Calculated properties

At the vdW-DF-cx level, Rb3NbO8 (I-42m) shows a volume of 17 Å³ per atom. At the PW91 level, CrSi2 (Fm-3m, #225) shows a volume of 16 Å³ per atom. In the lab, CrSi2 (P6422) shows a volume of 12.02 Å³/atom (diffraction). At the r2SCAN level, NbO6Pb2Sc (Amm2, #38) (-1.5% biaxial strain in the (001) plane) shows a volume of 14 Å³ per atom. At the PBEsol level, TiAl (R-3m) shows a volume of 16 Å³ per atom. According to PBEsol, AuCuSn2 (P3m1, #156) (-2.4% biaxial strain in the (0001) plane) has a volume of 20 Å³ per atom. According to PBEsol, CrMoO6 (Amm2, #38) (+1.2% biaxial strain in the (001) plane) has a volume of 14 Å³ per atom. At the PBEsol level, TiSiO4 (Ima2) shows a volume of 22 Å³ per atom. At the SevenNet-0 (machine-learned potential) level, CdSe (Fm-3m, #225) shows a volume of 24 Å³ per atom. In experiments on CdSe (P63mc), the volume is 28.05 Å³/atom (diffraction). At the r2SCAN level, Pd5Pt3Si8 (Pm, #6) shows a volume of 15 Å³ per atom. According to SevenNet-l3i5+D3(BJ) (machine-learned potential), ordered Hf0.5Zr0.5O2 (P2/c, #13) has a volume of 14 Å³ per atom. At the MACE-MPA-0 (machine-learned potential) level, MnZn3 (Pm-3m, #221) shows a volume of 14 Å³ per atom. According to GFN1-xTB (tight binding), AlGa2P3 (P3m1, #156) (-1.2% biaxial strain in the (0001) plane) has a volume of 22 Å³ per atom. At the PBEsol level, Nb2MoVO8 (Pm) shows a volume of 11 Å³ per atom. According to PBEsol, Mo2TaW5 (Pm, #6) (+1% biaxial strain in the (010) plane) has a volume of 16 Å³ per atom. According to PBEsol, CoNbO4 (Cmmm) has a volume of 10 Å³ per atom. Measurements on CoNbO4 (C2/m) find a volume of 11.76 Å³/atom (diffraction). At the PBEsol level, rock-salt TeZn shows a volume of 23 Å³ per atom. Measurements on TeZn (F-43m) find a volume of 28.08 Å³/atom (diffraction).